{"formula": "orthorhombic Cu6NbTi", "sg": "Pmm2", "xc": "AM05", "density of states within about 0.2 eV of the Fermi energy [states/eV per atom]": 0.486}
{"formula": "RuNi2Cu", "sg": "Cmmm", "xc": "MACE-MPA-0 (machine-learned potential)", "remark": "without LO-TO splitting", "highest phonon wavenumber at q = 0 (without LO–TO splitting) [1/cm]": 242}
{"formula": "hexagonal BN", "sg": "P-6m2", "case": "at a pressure of 4 GPa", "xc": "r2SCAN+rVV10", "calculated direct gap Eg,dir [eV]": 4.973, "measured": "BN (hexagonal (layered), P63/mmc): smallest direct gap 6.42 eV (film, 300 K, photocurrent excitation spectroscopy)"}
{"formula": "tetragonal SnHf3O8", "sg": "P-4m2", "case": "at a pressure of 6 GPa", "xc": "PBEsol", "cell volume per atom [Å³/atom]": 11}
{"formula": "CuGaO2", "sg": "R3m", "case": "+0.5% uniaxial strain along [1-100]", "xc": "MACE-MPA-0 (machine-learned potential)", "energy difference ΔE with respect to the unstrained lattice [meV per atom]": 0.088, "axial stress under uniaxial loading (tensile positive) [GPa]": 0.450}
{"formula": "SnGe2N4", "sg": "Imma", "case": "+1% biaxial strain in the (001) plane", "xc": "LDA", "harmonic mean of the directional hole effective masses [m₀]": 0.733}
{"formula": "orthorhombic AlNi2Co2Si7", "sg": "Fmm2", "xc": "PET-OMat-S (machine-learned potential)", "cell volume per atom [Å³/atom]": 13}
{"formula": "monoclinic TiSiGe", "sg": "C2/m", "case": "(001)-plane biaxial strain: +1.2%", "xc": "PBEsol", "cell volume per atom [Å³/atom]": 15}
{"formula": "tetragonal NbZrSr2O6", "sg": "P4/mmm", "xc": "PBEsol", "calculated density [g/cm³]": 5.589, "⟨dNN⟩ [Å]": 2.192, "cell length a [Å]": 4.072, "c [Å]": 8.161, "mean Nb-site bond distance (CN = 6) [Å]": 2.024}
{"formula": "rhombohedral AlIn6P5As2", "sg": "R3m", "case": "(0001)-plane biaxial strain: -1.5%", "xc": "PET-OMat-S (machine-learned potential)", "energy difference ΔE with respect to the unstrained lattice [meV per atom]": 4.754, "avg. in-plane stress (+ = tension) [GPa]": -1.946}
{"formula": "2H-SnS2", "xc": "optB88-vdW", "remark": "doubtful: it includes the strain energy of another functional's geometry", "structural energy difference relative to the P63mc form [meV per atom]": -0.89}
{"formula": "orthorhombic ordered Mg0.5Cd0.5GaAlO4", "sg": "Imm2", "case": "uniaxial [100] strain of +2%, laterally clamped", "xc": "r2SCAN", "effective mass of electrons [m₀]": 0.30}
{"formula": "monoclinic PtPdBr4", "sg": "Pc", "xc": "PBEsol", "remark": "doubtful", "mean electronic dielectric constant ε∞": 9.899, "orientationally averaged refractive index in the long-wavelength limit": 3.146}
{"formula": "orthorhombic FeRe3SmGe2", "sg": "Pnnm", "xc": "PBE", "formation energy from the elements [eV atom⁻¹]": -0.2}
{"formula": "orthorhombic TiTaN2", "sg": "Imm2", "xc": "vdW-DF-cx", "density of states within about 0.2 eV of the Fermi energy [states/eV per atom]": 0.659, "avg. Fermi velocity vF [10⁵ m/s]": 2.508}
{"formula": "monoclinic PdCoSi2", "sg": "P21", "case": "uniaxially strained by -3% along [010]", "xc": "PBEsol", "cell volume per atom [Å³/atom]": 12}
{"formula": "monoclinic HfGe2Si3N8", "sg": "C2", "xc": "r2SCAN", "remark": "doubtful", "harmonic mean of the directional hole effective masses [m₀]": 1.583}
{"formula": "trigonal AlGaBAs3", "sg": "P3m1", "case": "(0001)-plane biaxial strain: +1.6%, cell clamped out of plane", "xc": "PBE", "remark": "without LO-TO splitting", "highest phonon wavenumber at q = 0 (without LO–TO splitting) [1/cm]": 597}
{"formula": "orthorhombic NiPtFe2", "sg": "Cmmm", "xc": "PBE", "density of states within about 0.2 eV of the Fermi energy [states/eV per atom]": 0.617, "avg. Fermi velocity vF [10⁵ m/s]": 4.272, "near-EF spin polarization [%]": -41.06, "maximum spin magnetic moment on a single atom [μB]": 2.697}
{"formula": "trigonal MoNbHf2N4", "sg": "P3m1", "case": "(0001)-plane biaxial strain: -1.6%", "xc": "PET-OMat-S (machine-learned potential)", "energy difference ΔE with respect to the unstrained lattice [meV per atom]": 7.117, "avg. in-plane stress (+ = tension) [GPa]": -6.320}
{"formula": "trigonal Sn2MgSr2BaO8", "sg": "P-3m1", "xc": "r2SCAN", "cell volume per atom [Å³/atom]": 15}
{"formula": "InAl2N3", "sg": "P3m1", "case": "+2% uniaxial strain along [11-20]", "xc": "PBE", "remark": "without LO-TO splitting", "highest phonon wavenumber at q = 0 (without LO–TO splitting) [1/cm]": 757}
{"formula": "rhombohedral ordered Ga0.5Al0.5BN2", "sg": "R3m", "xc": "PET-OMAD-S (machine-learned potential)", "incompressibility [GPa]": 249}
{"formula": "rhombohedral BiSbSe3", "sg": "R3m", "xc": "r2SCAN+D3(BJ)", "remark": "doubtful: it includes the strain energy of another functional's geometry", "formation energy from the elements [eV atom⁻¹]": -0.3}